| Crystal | Space group | Case | Method | Remark | Result | observed |
|---|---|---|---|---|---|---|
| ordered Zr1.5Ti1.5Hg | R32, rhombohedral | - | PET-OMat-S (machine-learned potential) | - | G_H 61.78 GPa; polycrystalline Young's modulus (Hill) 155.9 GPa; elastic constant C11 187.8 GPa; elastic constant C12 66.15 GPa; elastic constant C13 74.74 GPa; elastic constant C33 173.2 GPa | - |
| Ti4FeIr2Co | R-3m, rhombohedral | - | MACE-MPA-0 (machine-learned potential) | - | G_H 59.28 GPa; polycrystalline Young's modulus (Hill) 160.4 GPa; elastic constant C11 277.6 GPa; elastic constant C12 145.1 GPa; elastic constant C13 126.0 GPa; elastic constant C33 290.9 GPa | - |
| PbSiO3 | Pm-3m, cubic | - | vdW-DF2 | - | G_H 102.4 GPa; polycrystalline Young's modulus (Hill) 258.0 GPa; elastic constant C11 231.4 GPa; elastic constant C12 152.0 GPa; elastic constant C44 189.2 GPa | PbSiO3 (amorphous): Young's modulus 44.08 GPa |
| Nb2TiC3 | P-3m1 | - | PET-MAD-S 1.6 (machine-learned potential) | - | G_H 163.2 GPa; polycrystalline Young's modulus (Hill) 399.2 GPa; elastic constant C11 450.8 GPa; elastic constant C12 120.4 GPa; elastic constant C13 152.8 GPa; elastic constant C33 408.0 GPa | - |
| RuAl5Cu | P-6m2, hexagonal | - | SevenNet-l3i5 (machine-learned potential) | - | G_H 32.29 GPa; polycrystalline Young's modulus (Hill) 88.86 GPa; elastic constant C11 161.0 GPa; elastic constant C12 89.96 GPa; elastic constant C13 101.2 GPa; elastic constant C33 169.5 GPa | - |
| ordered Ga0.5In0.5Sb | P3m1, trigonal | - | LDA | - | G_H 26.55 GPa; polycrystalline Young's modulus (Hill) 67.66 GPa; elastic constant C11 86.89 GPa; elastic constant C12 33.99 GPa; elastic constant C13 25.21 GPa; elastic constant C33 107.0 GPa | - |
| YSc4N5 | R-3m, rhombohedral | - | MACE-MPA-0+D3(BJ) (machine-learned potential) | - | G_H 159.9 GPa; polycrystalline Young's modulus (Hill) 374.8 GPa; elastic constant C11 395.8 GPa; elastic constant C12 83.40 GPa; elastic constant C13 82.96 GPa; elastic constant C33 424.9 GPa | - |
| NaPbI3 | Pm-3m, cubic | - | PET-OMat-S (machine-learned potential) | - | G_H 5.40 GPa; polycrystalline Young's modulus (Hill) 14.55 GPa; elastic constant C11 37.57 GPa; elastic constant C12 4.99 GPa; elastic constant C44 2.00 GPa; Poisson's ratio (Voigt–Reuss–Hill average) 0.347 | - |
| fcc Ti | - | - | SevenNet-l3i5 (machine-learned potential) | - | G_H 8.14 GPa; polycrystalline Young's modulus (Hill) 23.85 GPa; elastic constant C11 114.4 GPa; elastic constant C12 108.9 GPa; elastic constant C44 16.14 GPa | Ti (P63/mmc): shear modulus 45 GPa, Young's modulus 110 GPa (approximate) |
| Ti5SnN6 | C2/m, monoclinic | - | PET-MAD-S 1.6 (machine-learned potential) | - | G_H 165.3 GPa; polycrystalline Young's modulus (Hill) 407.9 GPa | - |
| rock-salt InN | Fm-3m | on the lattice of ScN | PBEsol | - | G_H 143.0 GPa; polycrystalline Young's modulus (Hill) 370.4 GPa; elastic constant C11 505.2 GPa; elastic constant C12 199.0 GPa; elastic constant C44 136.6 GPa | - |
| TlGa2P3 | I-4m2, tetragonal | using the TlIn2P3 cell parameters | PBE | doubtful | G_H 29.93 GPa; polycrystalline Young's modulus (Hill) 65.46 GPa; elastic constant C11 68.70 GPa; elastic constant C12 0.93 GPa; elastic constant C13 10.84 GPa; elastic constant C33 59.08 GPa | - |
| Ta3NbC4 | C2/m | - | PET-OMAD-S (machine-learned potential) | - | G_H 152.1 GPa; polycrystalline Young's modulus (Hill) 390.3 GPa; Poisson's ratio (Voigt–Reuss–Hill average) 0.283; longitudinal wave velocity of the polycrystalline aggregate 6.230 km s⁻¹; polycrystalline transverse sound velocity 3.428 km s⁻¹; θ_D from the mean sound velocity 512.0 K | - |
| zincblende GaN | - | - | GFN1-xTB (tight binding) | - | G_H 54.32 GPa; polycrystalline Young's modulus (Hill) 137.2 GPa; energy difference ΔE with respect to the wurtzite phase -10.80 meV/atom; Poisson's ratio (Voigt–Reuss–Hill average) 0.263; theoretical Vickers hardness (H_v, empirical model) 8.202 GPa; longitudinal wave velocity of the polycrystalline aggregate 5.603 km s⁻¹ | Knoop hardness 1830 kgf/mm² (zincblende); GaN (F-43m): Young's modulus 293 GPa (film, Berkovich nanoindentation); GaN (P63mc): shear modulus 118 GPa, longitudinal speed of sound 7.799 km/s (single crystal, average of measured single-crystal elastic constants); GaN (wurtzite, P63mc): Poisson's ratio 0.23 |
| LuFeCrO4 | R3m, rhombohedral | - | CHGNet 0.3.0 (machine-learned potential) | - | G_H 29.89 GPa; polycrystalline Young's modulus (Hill) 83.12 GPa; elastic constant C11 180.7 GPa; elastic constant C12 145.7 GPa; elastic constant C13 80.00 GPa; elastic constant C33 178.2 GPa | - |
| CdFeSeTe | R3m, rhombohedral | - | PET-OMat-S (machine-learned potential) | not the ground state | G_H 13.40 GPa; polycrystalline Young's modulus (Hill) 36.29 GPa; elastic constant C11 59.30 GPa; elastic constant C12 31.97 GPa; elastic constant C13 29.09 GPa; elastic constant C33 74.34 GPa | - |
| GeSSe | P3m1 | - | LDA | - | G_H 12.77 GPa; polycrystalline Young's modulus (Hill) 34.60 GPa; elastic constant C11 81.67 GPa; elastic constant C12 49.86 GPa; elastic constant C13 34.36 GPa; elastic constant C33 31.57 GPa | - |
| CaMgGe | F-43m, cubic | - | PBEsol | - | G_H 30.91 GPa; polycrystalline Young's modulus (Hill) 75.31 GPa; elastic constant C11 98.71 GPa; elastic constant C12 17.45 GPa; elastic constant C44 25.72 GPa | - |
| Sr2MoMnO6 | P4/mmm, tetragonal | - | PET-OMat-S (machine-learned potential) | - | G_H 71.25 GPa; polycrystalline Young's modulus (Hill) 180.1 GPa; elastic constant C11 253.6 GPa; elastic constant C12 65.66 GPa; elastic constant C13 82.91 GPa; elastic constant C33 182.2 GPa | - |
| Sc2AlN3 | R3, rhombohedral | - | PET-OMat-S+D3(BJ) (machine-learned potential) | - | G_H 61.90 GPa; polycrystalline Young's modulus (Hill) 163.4 GPa; elastic constant C11 250.1 GPa; elastic constant C12 174.0 GPa; elastic constant C13 121.1 GPa; elastic constant C33 143.0 GPa | - |
| In3GaAlSb5 | P1, triclinic | P1 ordering, 47% unlike pairs | PET-OMat-S (machine-learned potential) | - | G_H 21.10 GPa; polycrystalline Young's modulus (Hill) 53.74 GPa; highest zone-center phonon frequency of the computed cell 288.8 cm^-1; energy relative to the Cm ordering with 37% unlike pairs -1.869 meV/atom | - |
| ordered AlSe0.5S0.5 | P-6m2, hexagonal | - | MACE-MPA-0+D3(BJ) (machine-learned potential) | - | G_H 22.59 GPa; polycrystalline Young's modulus (Hill) 56.56 GPa; elastic constant C11 99.42 GPa; elastic constant C12 32.69 GPa; elastic constant C13 14.67 GPa; elastic constant C33 47.63 GPa | - |
| D023 TiAl3 | - | - | EAM (force field) | - | G_H 22.16 GPa; polycrystalline Young's modulus (Hill) 57.90 GPa; elastic constant C11 71.04 GPa; elastic constant C12 40.57 GPa; elastic constant C13 39.18 GPa; elastic constant C33 69.26 GPa | TiAl3 (tI8, I4/mmm): shear modulus 93 GPa (polycrystal, average of single-crystal constants), Young's modulus 215.7 GPa (polycrystal, average of single-crystal constants) |
| W3GeO8 | Pmmm, orthorhombic | - | PET-MAD-S 1.6 (machine-learned potential) | - | G_H 142.0 GPa; polycrystalline Young's modulus (Hill) 361.9 GPa; Poisson's ratio (Voigt–Reuss–Hill average) 0.275; longitudinal wave velocity of the polycrystalline aggregate 6.848 km s⁻¹; polycrystalline transverse sound velocity 3.818 km s⁻¹; θ_D from the mean sound velocity 574.6 K | - |
| AuLiZn2 | Fm-3m | on the lattice of AuScZn2 | PET-OMAD-S (machine-learned potential) | - | G_H 15.82 GPa; polycrystalline Young's modulus (Hill) 43.24 GPa; elastic constant C11 55.98 GPa; elastic constant C12 53.21 GPa; elastic constant C44 46.28 GPa; Poisson's ratio (Voigt–Reuss–Hill average) 0.367 | - |
| SnSi7 | P-4m2 | - | GFN1-xTB (tight binding) | - | G_H 38.62 GPa; polycrystalline Young's modulus (Hill) 100.0 GPa; elastic constant C11 140.1 GPa; elastic constant C12 39.79 GPa; elastic constant C13 62.47 GPa; elastic constant C33 122.3 GPa | - |
| wurtzite AlSb | P63mc, hexagonal | - | PET-OMAD-S+D3(BJ) (machine-learned potential) | - | G_H 27.51 GPa; polycrystalline Young's modulus (Hill) 70.65 GPa; elastic constant C11 94.76 GPa; elastic constant C12 39.68 GPa; elastic constant C13 29.59 GPa; elastic constant C33 103.9 GPa | AlSb (F-43m): Young's modulus 83 GPa (polycrystal, 298 K); AlSb (zincblende, F-43m): shear modulus 31.1 GPa (isotropic polycrystal average) |
| MgZnSn2O6 | R3, rhombohedral | - | rigid-ion Morse (force field) | - | G_H 64.35 GPa; polycrystalline Young's modulus (Hill) 168.8 GPa; elastic constant C11 288.2 GPa; elastic constant C12 115.1 GPa; elastic constant C13 81.46 GPa; elastic constant C33 228.0 GPa | - |
| BaZrTe3 | Pnma | - | PET-OMAD-S (machine-learned potential) | - | G_H 20.27 GPa; polycrystalline Young's modulus (Hill) 51.46 GPa; Poisson's ratio (Voigt–Reuss–Hill average) 0.269; longitudinal wave velocity of the polycrystalline aggregate 3.188 km s⁻¹; polycrystalline transverse sound velocity 1.792 km s⁻¹; θ_D from the mean sound velocity 186.7 K | - |
| HgTe | F-43m, cubic | - | PBEsol | doubtful | G_H 13.66 GPa; polycrystalline Young's modulus (Hill) 36.97 GPa; elastic constant C11 52.16 GPa; elastic constant C12 36.98 GPa; elastic constant C44 20.24 GPa; Poisson's ratio (Voigt–Reuss–Hill average) 0.353 | shear modulus 14.7 GPa, Young's modulus 39.4 GPa (290 K, Hill average from single-crystal stiffnesses), C11 53.6 GPa (zinc blende, 300 K), C12 36.6 GPa (cubic), C44 21.16 GPa (single crystal, 290 K, ultrasonic), Poisson's ratio 0.344 (isotropic average of measured elastic constants) |
| ZrRuPtSi2 | I-4m2 | - | PET-OMat-S (machine-learned potential) | - | G_H 85.19 GPa; polycrystalline Young's modulus (Hill) 221.8 GPa; elastic constant C11 290.8 GPa; elastic constant C12 157.9 GPa; elastic constant C13 112.0 GPa; elastic constant C33 331.7 GPa | - |
| α-Sn | - | - | GFN1-xTB (tight binding) | - | G_H 17.43 GPa; polycrystalline Young's modulus (Hill) 47.58 GPa; elastic constant C11 74.51 GPa; elastic constant C12 50.86 GPa; elastic constant C44 22.61 GPa; Poisson's ratio (Voigt–Reuss–Hill average) 0.365 | C11 69 GPa (gray tin, 300 K), C12 29.3 GPa (gray tin, 300 K), C44 36.2 GPa (gray tin, 300 K); Sn (I41/amd): Young's modulus 55 GPa (298 K), Poisson's ratio 0.34 (polycrystal, rolled); Sn (β (tetragonal), I41/amd): shear modulus 20.6 GPa |